[r2SCAN meta-GGA] MgCa₂Te₃ in P-3m1: cell volume per atom = 30.4 Å^3/atom
[DFT (PBEsol)] Cd₂Ti in P6/mmm: cell volume per atom = 18.8 Å^3/atom
[PET-OMAD-S (machine-learned potential)] CaF2 in Pnnm: cell volume per atom = 15.7 Å^3/atom; vs measured: CaF2 (Fm-3m): volume 13.59 Å³/atom (diffraction)
[PET-MAD-S 1.6 (machine-learned potential)] Zn3CdO4 in P-43m: cell volume per atom = 12.8 Å^3/atom
[HSE06 hybrid DFT] Cu₂NiRh in Pmm2 (remark: doubtful): cell volume per atom = 12.5 Å^3/atom
[r2SCAN+D3(BJ)] Ti₃TaC₂N₂ in I4/mmm: cell volume per atom = 10.0 Å^3/atom
[DFT-LDA] chalcopyrite-type CuPN₂: cell volume per atom = 9.3 Å^3/atom
[HISS] Pb₆S₅ in C2/m: cell volume per atom = 27.5 Å^3/atom
[PET-OMAD-S+D3(BJ) (machine-learned potential)] Sb₂Se₂Te in C2/m: cell volume per atom = 26.3 Å^3/atom; vs measured: Sb2Se2Te (R3m): volume 28.79 Å³/atom (diffraction)
[optB88-vdW] L10 PtV, [001] axis strained uniaxially by -2%: cell volume per atom = 14.2 Å^3/atom; vs measured: unstrained PtV (P4/mmm): volume 14.08 Å³/atom (diffraction)
[PET-OMat-S (machine-learned potential)] SrAl2Y in Fm-3m: cell volume per atom = 26.6 Å^3/atom
[PET-OMAD-S (machine-learned potential)] PbCdTe₂ in R-3m: cell volume per atom = 29.9 Å^3/atom